r²SCAN gives Cs2KSrF5 (space group I4mm) an enthalpy of formation of -3.22 eV per atom.
r²SCAN predicts that Ti2Ni2InSb (space group P-4m2) has an enthalpy of formation of -0.55 eV per atom.
r²SCAN+U gives KFeBO4 (space group P21/c) an enthalpy of formation of -1.95 eV per atom.
PBEsol gives Ag2RaGeS4 (space group I-42m) an enthalpy of formation of -0.77 eV per atom.
r²SCAN predicts that WRu3Ga2 (space group I4/mmm) has an enthalpy of formation of -0.32 eV per atom.
r²SCAN+U predicts that MnFeVO5 (space group C2/c) has an enthalpy of formation of -2.08 eV per atom.
PBE+U predicts that Mn2FeF6 (space group P42/mnm) has an enthalpy of formation of -2.89 eV per atom.
r²SCAN+D4 predicts that As8S9Cl2 (space group Cm) has an enthalpy of formation of -0.24 eV per atom.
r²SCAN predicts that RbNaZrF6 (space group Cmcm) has an enthalpy of formation of -3.62 eV per atom.
r²SCAN+rVV10 predicts that Cu3NbS4 (space group I-42m) has an enthalpy of formation of -0.63 eV per atom.
r²SCAN+U predicts that Ba3VO3(BO3) (space group P21) has an enthalpy of formation of -2.87 eV per atom.
r²SCAN predicts that Sr2Fe2O5 (space group Pmc21) has an enthalpy of formation of -2.38 eV per atom. Measurements on Sr2Fe2O5 (Ima2) find a formation enthalpy of -509.6 kcal/mol (298 K).
r²SCAN+U gives KLaVO4 (space group P4/nmm) an enthalpy of formation of -2.94 eV per atom.
r²SCAN gives Cs2Cu3Se3 (space group P4/nmm) an enthalpy of formation of -0.66 eV per atom.
PBE predicts that TlCrS2 (space group R-3m) has an enthalpy of formation of -0.57 eV per atom.
r²SCAN gives Tl2RaO4 (space group Fd-3m) an enthalpy of formation of -1.31 eV per atom.
HSE06 gives CsMgSbF6 (space group F-43m) an enthalpy of formation of -2.82 eV per atom.
PBE gives NaNiH3 (space group Pm-3m) an enthalpy of formation of -0.16 eV per atom.
r²SCAN gives BaNiCuGe2 (space group I-4m2) an enthalpy of formation of -0.39 eV per atom.
PBE gives FeOs2Be3 (space group P63/mmc) an enthalpy of formation of -0.20 eV per atom.
r²SCAN predicts that La3InC (space group Pm-3m) has an enthalpy of formation of -0.46 eV per atom.
r²SCAN+rVV10 predicts that BaMg(CO3)2 (space group R-3) has an enthalpy of formation of -2.38 eV per atom. When BaMg(CO3)2 (R-3c) is measured, the formation enthalpy is -2351 kJ/mol (298.15 K, temperature dependence of the solubility product).
r²SCAN+U predicts that CrTi2O6 (space group C2/m) has an enthalpy of formation of -2.85 eV per atom.
r²SCAN predicts that La3RhPtAu4 (space group Amm2) has an enthalpy of formation of -0.87 eV per atom.